Calculated properties

compound; symmetry; case; experiment; theory; remark; result
Fe6Ge6Hf; P6/mmm, No. 191; biaxial ε∥ = -1.6%, (10-10) plane; unstrained Fe6Ge6Hf (P6/mmm): a = 5.025, c = 8.015 Å (diffraction); DFT (PBEsol); -; "cell length c 7.824 Å; volumetric mass density 9.461 g/cm^3; mean NN distance 2.447 Å; shortest bond length from Ge to its first coordination sphere 2.412 Å; maximum first-shell bond length around germanium 2.672 Å; strain along the (10-10) plane normal 1.367 %"
AlCuMoNi; P4mm, No. 99; biaxial ε∥ = -2%, (100) plane; -; DFT (PBEsol); -; "cell length c 6.741 Å; volumetric mass density 8.210 g/cm^3; mean NN distance 2.494 Å; shortest bond length from Al to its first coordination sphere 2.427 Å; maximum first-shell bond length around aluminum 2.772 Å; strain along the (100) plane normal 2.378 %"
Se4V5; I4/m, No. 87; +4.5% axial strain in the [100] direction; -; r2SCAN meta-GGA; -; "cell length c 3.318 Å; volumetric mass density 6.500 g/cm^3; mean NN distance 2.504 Å; shortest bond length from Se to its first coordination sphere 2.472 Å; maximum first-shell bond length around selenium 2.681 Å; mean transverse normal strain -1.433 %"
Cd4Mg3S2Se5; R3m, No. 160; biaxial ε∥ = +2.4%, (11-20) plane; -; HSE06 hybrid DFT; -; "cell length c 68.76 Å; volumetric mass density 5.358 g/cm^3; shortest bond length from S to its first coordination sphere 2.664 Å; maximum first-shell bond length around sulfur 2.850 Å; strain along the (11-20) plane normal -1.669 %"
NpOSe; P4/nmm, No. 129; +1.6% axial strain in the [100] direction; unstrained NpOSe (P4/nmm): a = 3.873, c = 6.924 Å (100 K, diffraction); DFT (PBEsol); -; "cell length c 6.823 Å; volumetric mass density 10.97 g/cm^3; mean NN distance 2.518 Å; shortest bond length from Se to its first coordination sphere 3.008 Å; maximum first-shell bond length around selenium 3.230 Å; mean transverse normal strain -0.482 %"
rhombohedral KNbO3; -; biaxial ε∥ = -3%, (11-20) plane; unstrained KNbO3 (orthorhombic, Amm2): density 4.617 g/cm³; HSE06 hybrid DFT; -; "cell length c 6.773 Å; volumetric mass density 4.801 g/cm^3; mean NN distance 2.038 Å; shortest bond length from Nb to its first coordination sphere 1.865 Å; maximum first-shell bond length around niobium 2.139 Å; strain along the (11-20) plane normal 2.061 %"
beta-O; -; -; a = 3.307, c = 11.256 Å (β); r2SCAN+D3(BJ); doubtful; "cell length c 10.92 Å; mean NN distance 1.223 Å"
cinnabar (HgS); P3221; -0.75% biaxial strain in the (11-20) plane; "unstrained HgS (cinnabar, P3121): density 8.1 g/cm³; unstrained HgS (α, cinnabar, P3121): a = 4.146, c = 9.494 Å"; HSE06+D3; -; "cell length c 9.547 Å; volumetric mass density 7.684 g/cm^3; mean NN distance 2.367 Å; shortest bond length from Hg to its first coordination sphere 2.367 Å; strain along the (11-20) plane normal 0.397 %"
AuCu4; I4/mmm; -; -; DFT (PBEsol); doubtful; cell length c 17.27 Å
ordered In0.25Ga0.75TlSe2; P3m1, No. 156; biaxial ε∥ = +0.5%, (0001) plane; -; r2SCAN+D3(BJ); doubtful; cell length c 33.05 Å
ordered Si0.2Ge0.8; R-3m, No. 166; biaxial ε∥ = -1%, (11-20) plane; -; HSE06 hybrid DFT; -; "cell length c 48.23 Å; volumetric mass density 4.826 g/cm^3; mean NN distance 2.411 Å; shortest bond length from Si to its first coordination sphere 2.390 Å; maximum first-shell bond length around silicon 2.404 Å"
AuLi2S2; I4/mmm, No. 139; -; -; r2SCAN+D3(BJ); doubtful; cell length c 14.68 Å
Hf2Pd12ScTi; I4/mmm, No. 139; -0.5% axial strain in the [100] direction; -; r2SCAN meta-GGA; -; "cell length c 15.86 Å; volumetric mass density 11.60 g/cm^3; mean NN distance 2.771 Å; shortest bond length from Hf to its first coordination sphere 2.785 Å; maximum first-shell bond length around hafnium 2.817 Å; mean transverse normal strain 0.144 %"
MgPd2Ta; Cmmm, No. 65; -; -; r2SCAN meta-GGA; doubtful; cell length c 2.891 Å
MoCrPt6; P4/mmm; +1% biaxial strain in the (100) plane; -; DFT (PBEsol); -; "cell length c 7.876 Å; volumetric mass density 18.36 g/cm^3; mean NN distance 2.742 Å; shortest bond length from Pt to its first coordination sphere 2.738 Å; maximum first-shell bond length around platinum 2.798 Å; strain along the (100) plane normal -1.129 %"
FNbO3Tl2; I4mm, No. 107; -1% axial strain in the [100] direction; -; r2SCAN meta-GGA; -; "cell length c 15.28 Å; volumetric mass density 7.992 g/cm^3; mean NN distance 2.213 Å; maximum first-shell bond length around niobium 2.236 Å; mean transverse normal strain 0.357 %"
Sb3Se4; R-3m, No. 166; -3.6% axial strain in the [11-20] direction; -; r2SCAN+D3(BJ); -; "cell length c 37.75 Å; volumetric mass density 5.883 g/cm^3; mean NN distance 2.769 Å; shortest bond length from Sb to its first coordination sphere 2.694 Å; maximum first-shell bond length around antimony 3.159 Å; mean transverse normal strain 2.825 %"
AuCu8Pd5; Amm2, No. 38; -; -; r2SCAN meta-GGA; doubtful: two programs disagree under PBEsol; cell length c 22.60 Å
FNS; P-421c, No. 114; under 2 GPa; FNS (P-421c) at ambient pressure: a = 9.193, c = 4.299 Å (structure refinement); r2SCAN+D3(BJ); doubtful: two programs disagree under rev-vdW-DF2; "cell length c 3.979 Å; volume change -7.852 %"
Cu2RhTi; I4/mmm, No. 139; -3% axial strain in the [100] direction; -; r2SCAN meta-GGA; -; "cell length c 8.221 Å; volumetric mass density 8.897 g/cm^3; mean NN distance 2.513 Å; shortest bond length from Cu to its first coordination sphere 2.513 Å; maximum first-shell bond length around copper 2.747 Å; mean transverse normal strain 1.300 %"
NiP3Rh4Sr2; P-4m2, No. 115; biaxial ε∥ = +1%, (100) plane; -; DFT (PBEsol); -; "cell length c 9.732 Å; volumetric mass density 7.436 g/cm^3; mean NN distance 2.518 Å; shortest bond length from Rh to its first coordination sphere 2.337 Å; maximum first-shell bond length around rhodium 2.461 Å; strain along the (100) plane normal -1.148 %"
AgCuGaInSe4; I-4, No. 82; biaxial ε∥ = +1%, (100) plane; -; HSE06 hybrid DFT; -; "cell length c 11.51 Å; volumetric mass density 5.546 g/cm^3; mean NN distance 2.486 Å; shortest bond length from In to its first coordination sphere 2.613 Å; maximum first-shell bond length around indium 2.615 Å; strain along the (100) plane normal -1.331 %"
ordered Ga0.6Al0.4P0.2Sb0.8; R3m, No. 160; -1.2% axial strain in the [11-20] direction; -; r2SCAN meta-GGA; -; "cell length c 52.34 Å; volumetric mass density 4.763 g/cm^3; mean NN distance 2.562 Å; shortest bond length from Al to its first coordination sphere 2.625 Å; maximum first-shell bond length around aluminum 2.672 Å; mean transverse normal strain 0.290 %"
Cr4Ru; I4/m, No. 87; biaxial ε∥ = -2%, (100) plane; -; r2SCAN meta-GGA; -; "cell length c 2.791 Å; volumetric mass density 8.907 g/cm^3; mean NN distance 2.404 Å; shortest bond length from Ru to its first coordination sphere 2.520 Å; maximum first-shell bond length around ruthenium 2.813 Å; strain along the (100) plane normal 1.988 %"